Simulation summary

compound & symmetry & system & method & remark & result & experiment \\
\hline
CaCdF$_{6}$Hg & Imm2 & - & DFT (PBEsol) & - & volume 13.5 Å³ per atom & - \\
BaI$_{6}$KRbSn & R3 & - & DFT (PBEsol) & - & formation energy -1.44 eV atom⁻¹ & - \\
CuAu-ordered Al$_{0.5}$Ga$_{0.5}$N & - & - & PET-OMat-S (machine-learned potential) & - & volume 11.2 Å³ per atom & - \\
Nb$_{2}$TaW$_{3}$ & P4/mmm & - & PET-OMat-S (machine-learned potential) & - & volume 17.1 Å³ per atom & - \\
O$_{3}$Te & R$\bar{3}$c & -1.5% biaxial strain in the (11-20) plane & DFT (PBEsol) & - & volume 11.4 Å³ per atom & unstrained O3Te (R-3c): volume 11.27 Å³/atom (diffraction) \\
AuMoPt$_{2}$ & P4/mmm & on the lattice of MoPt2Cu & hybrid DFT (HSE06) & without LO-TO splitting & highest optical phonon frequency at Γ 276 1/cm & - \\
C$_{6}$Si$_{4}$TaTi & P3m1 & +2.4% biaxial strain in the (10-10) plane, other dimensions held & DFT (PBEsol) & - & strain energy per atom 19.47 meV/atom; half-trace of the in-plane stress tensor (compression negative) 10.91 GPa & - \\
AgAlSnTe$_{4}$ & I$\bar{4}$ & - & BEEF-vdW & - & electron effective mass m* 0.41 m_e & - \\
BeTe & P4$_{2}$/mnm & -2% uniaxial strain along [110] & GFN1-xTB (tight binding) & - & volume 22.4 Å³ per atom & - \\
Ac$_{2}$Br$_{2}$SSe & P$\bar{4}$m2 & - & DFT (r2SCAN) & - & static dielectric constant 12.7 & - \\
BiGaO3 & Pcca & -2.4% uniaxial strain along [001] & hybrid DFT (HSE06) & - & calculated band gap E$_{g}$ 3.10 eV & - \\
S & C222$_{1}$ & +0.75% biaxial strain in the (001) plane & HSE06+D3 & - & volume 28.3 Å³ per atom & unstrained S (Fddd): volume 26.15 Å³/atom (293 K, diffraction) \\
ordered Mg$_{0.8}$Zn$_{0.2}$S$_{0.6}$Se$_{0.4}$ & Cm & - & BLYP & - & volume 25.3 Å³ per atom & - \\
Al$_{2}$Co$_{3}$V & P4/mmm & +2.4% uniaxial strain along [001] & hybrid DFT (HSE06) & doubtful: the run may have ended in a false, metastable or unconverged electronic or spin state & softest optical mode frequency at q = 0 (negative if unstable) -314.8 1/cm & - \\
Hg$_{3}$SeTe$_{2}$ & I$\bar{4}$m2 & - & HISS+SOC & - & volume 32.3 Å³ per atom & - \\
ordered AlP$_{0.2}$Sb$_{0.8}$ & R3m & - & DFT (PBEsol) & without LO-TO splitting & highest optical phonon frequency at Γ 414 1/cm & - \\
ordered In$_{0.25}$Al$_{0.75}$Sb$_{0.5}$As$_{0.5}$ & Cm & - & DFT (PBEsol) & - & formation energy -0.18 eV atom⁻¹ & - \\
ordered Mo$_{0.4}$W$_{0.6}$C & Amm2 & - & MACE-MPA-0 (machine-learned potential) & without LO-TO splitting & highest optical phonon frequency at Γ 634 1/cm & - \\
CaZn3O4 & Pm-3m & - & DFT (LDA) & - & volume 10.3 Å³ per atom & - \\
OV & P4/nmm & +2.25% shear strain between [100] and [001] & DFT (LDA) & - & D(E) averaged from about 0.2 eV below to about 0.2 eV above E$_{F}$ 0.664 states/eV per atom; average Fermi velocity 3.705 10⁵ m/s; strain energy per atom -0.360 meV/atom; σ$_{shear}$ -0.307 GPa & - \\
wurtzite LaN & - & - & RPA@r2SCAN & - & formation energy -1.31 eV atom⁻¹ & LaN (Fm-3m): formation enthalpy -303.3 kJ/mol (298 K, Barin thermochemical tables) \\
Ir$_{2}$O$_{8}$RuV & Immm & - & DFT (PBEsol) & - & net spin moment 0.04 μB per atom & - \\
CCa$_{2}$Cu$_{2}$Ge$_{2}$ & C2/m & - & DFT (r2SCAN) & - & mean first-shell distance at the Cu site 1.846 Å & - \\
ordered Na$_{2}$AgBr$_{2.5}$Cl$_{0.5}$ & Cmmm & - & DFT (PBEsol) & - & harmonic average of the effective mass of holes over crystal directions 0.793 m_e; Voigt–Reuss–Hill shear modulus 11.91 GPa; VRH-averaged elastic modulus E 31.30 GPa; maximum zone-centre vibrational frequency of the computational cell 199.9 1/cm; mixing energy relative to Na$_{2}$AgCl$_{3}$ and Na$_{2}$AgBr$_{3}$ in the I4/mmm structure 10.90 meV/atom; ν$_{VRH}$ 0.314 & - \\
Sr2YScNi4Zn2 & C222 & - & r2SCAN+rVV10 & - & calculated band gap E$_{g}$ 0.00 eV & - \\
LuSi2NbO8 & I-4m2 & - & sX-LDA & - & calculated band gap E$_{g}$ 4.20 eV & - \\
As$_{2}$Ga$_{2}$InP & Imm2 & - & DFT (LDA) & - & volume 23.1 Å³ per atom & - \\
Au2CuPS4 & I-4 & - & DFT (r2SCAN) & - & softest optical mode frequency at q = 0 (negative if unstable) -31.64 1/cm & - \\
Cu$_{2}$HgSeSiTe$_{3}$ & Cm & - & DFT (r2SCAN) & - & calculated smallest valence-to-conduction band gap at the same k-point 0.242 eV & - \\
Al$_{3}$CuRu$_{2}$ & P3m1 & - & optB88-vdW & - & D(E) averaged from about 0.2 eV below to about 0.2 eV above E$_{F}$ 0.605 states/eV per atom & - \\
B$_{2}$NP & P$\bar{4}$m2 & - & GFN1-xTB (tight binding) & - & bulk modulus K 241 GPa & - \\
Ag2HgSiTe4 & I-42m & - & LMBJ & - & calculated band gap E$_{g}$ 0.50 eV & - \\